{"compound": "PdW2NbSi5", "space_group": "Cm", "method": "PET-OMat-S (machine-learned potential)", "remark": "without LO-TO splitting", "highest-frequency Γ mode without LO–TO splitting [1/cm]": 401}
{"compound": "TiZr", "space_group": "Pm-3m", "method": "DFT-PBE", "remark": "without LO-TO splitting", "highest-frequency Γ mode without LO–TO splitting [1/cm]": 194}
{"compound": "Zn2CuIrSc4", "space_group": "R-3m", "method": "DFT-PBEsol", "remark": "without LO-TO splitting", "highest-frequency Γ mode without LO–TO splitting [1/cm]": 249}
{"compound": "cubic CsO4Cl", "space_group": "F-43m", "system": "+2.4% biaxial strain in the (001) plane, other dimensions held", "method": "PW91", "remark": "without LO-TO splitting", "highest-frequency Γ mode without LO–TO splitting [1/cm]": 996}
{"compound": "NbP", "space_group": "I41md", "method": "DFT-PBE", "remark": "without LO-TO splitting", "highest-frequency Γ mode without LO–TO splitting [1/cm]": 381, "lab value": "highest zone-centre phonon = 391 cm⁻¹ (single crystal, Raman at room temperature)"}
{"compound": "zinc blende CuCl", "method": "DFT-PBEsol", "remark": "without LO-TO splitting", "highest-frequency Γ mode without LO–TO splitting [1/cm]": 167, "lab value": "highest zone-centre phonon = 173 cm⁻¹ (single crystal, 80 K, Raman)"}
{"compound": "PbSe", "space_group": "Fm-3m", "system": "at the lattice parameters of PbS", "method": "PET-MAD-S 1.6 (machine-learned potential)", "remark": "without LO-TO splitting", "highest-frequency Γ mode without LO–TO splitting [1/cm]": 84, "lab value": "unstrained PbSe (Fm-3m): zone-centre TO phonon = 44 cm⁻¹ (300 K)"}
{"compound": "NiLuP", "space_group": "F-43m", "method": "PET-OMat-S+D3(BJ) (machine-learned potential)", "remark": "without LO-TO splitting", "highest-frequency Γ mode without LO–TO splitting [1/cm]": 264}